Calculated properties

## magnesium boride MgB₄ (Pnma, no. 62), on the r2SCAN structure
RPA results
formation energy from the elements: -0.16 eV/atom
experiment: formation enthalpy -105.1 kJ/mol (298 K)

## C14 CaMg₂
revPBE results
formation energy from the elements: -0.12 eV/atom
experiment: formation enthalpy -40.2 kJ/mol (Laves phase, 298 K, Sn solution calorimetry)

## pyrite-type PtSb2 (Pa-3)
RPBE results
formation energy from the elements: -0.45 eV/atom
experiment: formation enthalpy -0.556 eV per atom (at 298 K, by direct synthesis calorimetry)

## LuNi2B2C (I4/mmm)
LAK results
formation energy from the elements: -0.42 eV/atom

## Cu3SbSe3 (Pnma)
DFT-HSE06 results
formation energy from the elements: -0.27 eV/atom
experiment: formation enthalpy -164 kJ/mol, or -0.2428 eV/atom (powder, 298 K, EMF)

## Hg2SO4 (P2/c)
PBE+D3 results
formation energy from the elements: -0.97 eV/atom
experiment: formation enthalpy -741.7 kJ/mol (298 K)

## Sc5Ga3 (P63/mcm)
RPBE results
formation energy from the elements: -0.51 eV/atom
experiment: formation enthalpy -475 kJ/mol, or -0.616 eV per atom (give or take 0.021, by high-temperature direct synthesis calorimetry)

## Cr2GeC MAX phase (P63/mmc)
HSE06+D3 results
formation energy from the elements: 0.00 eV/atom

## ScNi intermetallic (Pm3̄m, no. 221)
vdW-DF3-opt2 results
formation energy from the elements: -0.55 eV/atom
experiment: formation enthalpy -89.4 kJ/mol (powder, direct synthesis calorimetry)

## cubic SiP₂O₇ (Pa3̄, no. 205)
rev-vdW-DF2 results
formation energy from the elements: -2.34 eV/atom

## trirutile ZnTa₂O₆
B3LYP results
formation energy from the elements: -2.81 eV/atom

## alpha-Li₂O
MACE-MPA-0 (a learned potential that was trained on PBE), at its own relaxed structure and not DFT's results
formation energy from the elements: -1.79 eV/atom
experiment: formation enthalpy -597.9 kJ/mol, or -2.066 eV/atom (cubic, 298.15 K)

## Heusler Ni2VSn (Fm-3m)
r2SCAN, corrected for spin-orbit coupling results
formation energy from the elements: -0.13 eV/atom

## AlB2-type TaB₂ (P6/mmm, no. 191)
B3LYP results
formation energy from the elements: -0.56 eV/atom
experiment: formation enthalpy -50.2 kcal/mol

## delafossite CuGaO2 (R-3m)
DFT-PBEsol results
formation energy from the elements: -1.38 eV/atom

## γ-CuBr
r2SCAN-L results
formation energy from the elements: -0.28 eV/atom
experiment: formation enthalpy -105 kJ/mol, or -0.5441 eV/atom (zincblende, 298 K)

## strontium manganese arsenide SrMn₂As₂ (P3̄m1, no. 164)
MS2 results
formation energy from the elements: -0.70 eV/atom

## Ti₂GaN MAX phase
r2SCAN+D4 results
formation energy from the elements: -1.37 eV/atom

## C14 TiMn₂
DFT-HSE06 results
formation energy from the elements: 0.09 eV/atom
experiment: formation enthalpy -87 kJ/mol, or -0.3 eV per atom (give or take 0.023, at 298 K, by drop calorimetry)

## rocksalt ZrN (Fm3̄m, no. 225)
DFT-PBEsol results
formation energy from the elements: -1.95 eV/atom
experiment: formation enthalpy -365.5 kJ/mol (298 K)

## 1T-HfTe₂ (P3̄m1, no. 164)
HSEsol results
formation energy from the elements: -1.00 eV/atom

## Lu5In3 (P63/mcm)
DFT-r2SCAN results
formation energy from the elements: -0.45 eV/atom

## bismuth manganese oxide BiMn₂O₅ (Pbam, no. 55)
BEEF-vdW results
formation energy from the elements: -1.64 eV/atom

## KY(TeO₃)₂ (Pnma, no. 62)
DFT-PBE results
formation energy from the elements: -1.89 eV/atom